Computed values

Calculations on MgAg2SiTe4 [I-4] with HSE06 yield a C13 of 35.30 GPa, a C33 of 53.24 GPa, a C44 of 19.80 GPa, an isotropic Poisson ratio (VRH) of 0.340, a polycrystalline longitudinal sound velocity of 3.429 km/s and a shear sound speed (polycrystalline) of 1.687 km/s.

With PET-OMAD-S (machine-learned potential), we obtain for Be5CdTe6 [P31m] a softest optical mode frequency at q = 0 (negative if unstable) of 51.40 cm^-1.

With r2SCAN, we obtain for Y2TeSeF2 [C2/m] a shortest Y–X distance (X in the first shell) of 2.364 Å and a maximum first-shell bond length around yttrium of 3.004 Å.

Calculations on CsK2I3 [P-3m1] with LDA yield a θ_D from the mean sound velocity of 128.0 K.

With GW (G₀W₀@r²SCAN), we obtain for Li2ScTlS2Se2 [P1] (-0.75% uniaxial strain parallel to [010]) a calculated E_g (direct) of 3.324 eV.

With PBEsol, we obtain for Cs2HgS2 [I4/mmm] a V/N of 42 Å^3/atom.

Calculations on defect stannite CdIn2Te4 with r2SCAN (remark: doubtful) yield a static ε_r of 12.

With PBEsol, we obtain for ordered W0.4Mo0.6 [R-3m] a V/N of 15 Å^3/atom.

Calculations on NaRhTe2 [R-3m] with PBEsol yield a C33 of 46.53 GPa, a C44 of 15.55 GPa, an isotropic Poisson ratio (VRH) of 0.293, a polycrystalline longitudinal sound velocity of 3.407 km/s, a shear sound speed (polycrystalline) of 1.844 km/s and a θ_D from the mean sound velocity of 209.7 K.

Calculations on CuMgBi [C2/m] with PBEsol yield a calculated density of 7.137 g/cm3, a mean nearest-neighbor separation of 2.608 Å, a lattice parameter a of 9.889 Å, a cell length b of 4.263 Å, a c-axis lattice parameter of 7.511 Å and a β (conventional cell) of 119.3 deg.

Calculations on zincblende AlAs [F-43m] with r2SCAN (remark: without LO-TO splitting) yield a highest phonon wavenumber at q = 0 (without LO–TO splitting) of 359 cm^-1. As measured, AlAs (F-43m) has a highest zone-centre phonon of 363 cm⁻¹ (zinc blende, Raman).

With HSE06, we obtain for GeBi2Se4 [R-3m] (at 1.5 GPa) a calculated E_g (direct) of 0.705 eV.